Simulation summary

zircon-type VLuO4 (100) / band alignment (HSE06, as a correction to r²SCAN) / barrier height for electron injection from GaN (HSE06) -1.05 eV / HSE06 valence band offset (hole barrier) from GaN 2.44 eV / limiting band-offset barrier for carriers from GaN at the most stable face (HSE06) -1.05 eV
Ge2Te3 (C2/m) / r²SCAN+rVV10 / average volume per atom 35.3 A^3/atom
InEu3N (Pm-3m) / DFT (r2SCAN) / E_f -0.79 eV/atom
ordered Ba0.125Sr0.875Bi2O6 (P-31m) / hybrid DFT (HSE06) / D_calc 6.96 g/cm3 / energy above the convex hull of competing phases 23 meV atom⁻¹
Al3BaSi (I4mm) / DFT-PBEsol / magnetic moment per atom 0.00 μ_B/atom
AlAg2BS4 (I-4) / DFT (r2SCAN) / E_f -0.61 eV/atom
Ta3SeI3Br4 (P3m1) / DD-r²SCANH with spin-orbit coupling / computed bandgap 1.71 eV
Au5Pd7 (C2/m), interstitial B (B_i) / DFT (r2SCAN) / E_bind (single B interstitial) 0.93 eV / lattice volume expansion due to a single boron interstitial 8.9 Å³ / M_tot(host cell + one B atom) − M_tot(host cell) 0.00 μB
beta-BiPd / DFT (r2SCAN) / average volume per atom 21.4 A^3/atom; vs observed: volume = 20.90 Å³/atom (diffraction)
InGaBr4 (P2/c) / DD-r²SCANH with spin-orbit coupling / computed bandgap 4.54 eV
Al4RhLu2Si2 (I4/mmm) / DFT (r2SCAN) / shear elastic modulus 65 GPa / modulus of elasticity in tension 162 GPa
Mn2Ge3O8 (C2/m) / r²SCAN+U / computed Eg (direct) 2.29 eV
WSrBa2O6 (C2/m) / hybrid DFT (HSE06) / average volume per atom 15.8 A^3/atom
Al3Fe2Si3 (P21/c) / DFT (r2SCAN) / average volume per atom 13.0 A^3/atom; vs observed: volume = 13.52 Å³/atom (294 K, diffraction)
SnBaS3 (P212121) / hybrid DFT (HSE06) / computed Eg (direct) 3.30 eV / computed band gap with SOC 3.27 eV / D_calc 3.88 g/cm3 / energy above the convex hull of competing phases 5 meV atom⁻¹; vs observed: SnBaS3 (monoclinic): density = 4.14 g/cm³ (experimental)
V3Ti2Li3O10 (P-1) / r²SCAN+U / average volume per atom 10.1 A^3/atom